1. monoclinic Nb<sub>2</sub>SeS<sub>3</sub>Br<sub>4</sub> (Cm, no. 8), freestanding sheet, 2-layer: r2SCAN+D3(BJ) computed band gap 1.55 eV
2. LiInAsCl (R3m): PBE+D4 computed band gap 0.96 eV
3. Ga2Al3Sb5 (Imm2), (100) surface, 6.5 Å film: SCAN computed band gap 0.18 eV
4. SnO (Pmn21): HSE06@PBE computed band gap 2.16 eV [measured: SnO (P4/nmm): band gap = 0.7 eV (indirect, optical absorption)]
5. monoclinic ordered In<sub>0.5</sub>Ga<sub>0.5</sub>N (C2/m, no. 12): PBE0@PBE computed band gap 2.07 eV [measured: In0.5Ga0.5N (alloy, wurtzite, P63mc): band gap = 1.75 eV (film, 295 K, optical absorption)]
6. InGaS2 (P-3m1), sheet, 3 layers: PBEsol+D3(BJ) computed band gap 1.34 eV
7. MnAs (Pnma), (100) surface, 5.4 Å film: PBEsol computed band gap 0.00 eV [measured: bulk MnAs (P63/mmc): band gap = 0 eV (a metal, no gap)]
8. monoclinic SnWO<sub>5</sub> (Pm, no. 6): HSE06@PBE computed band gap 2.36 eV
9. wurtzite CdO (P63mc), (10-10) surface, 15.7 Å film: r2SCAN computed band gap 0.41 eV [measured: bulk CdO (rock-salt, Fm-3m): band gap = 0.8 eV (298 K, indirect)]
10. monoclinic NaSbO<sub>2</sub> (C2/c, no. 15), (001) face, 8.7 Å thick film: HSE06@PBE computed band gap 2.85 eV
11. cubic SnF<sub>2</sub> (Fm-3m, no. 225), (111) face, 13.4 Å thick film: HSE06@PBE computed band gap 4.56 eV
12. monoclinic ordered GeS<sub>0.5</sub>Te<sub>0.5</sub> (P2<sub>1</sub>/m, no. 11): GW (G₀W₀@PBE) computed band gap 0.43 eV
13. vacancy-ordered double perovskite K2TiCl6 (Fm-3m): LDA computed band gap 1.95 eV
14. NiAs-type CrTe (P6<sub>3</sub>/mmc, no. 194), (10-10) face, 7.0 Å thick film: LDA computed band gap 0.00 eV [measured: bulk CrTe (B8_1 (NiAs type), P63/mmc): band gap = 0 eV (metallic, no gap)]
15. Ti4CS (I-4m2), (100) surface, 6.7 Å film: PBE computed band gap 0.00 eV
16. MgW, (100) film, about 12 Å thick: PBEsol computed band gap 0.00 eV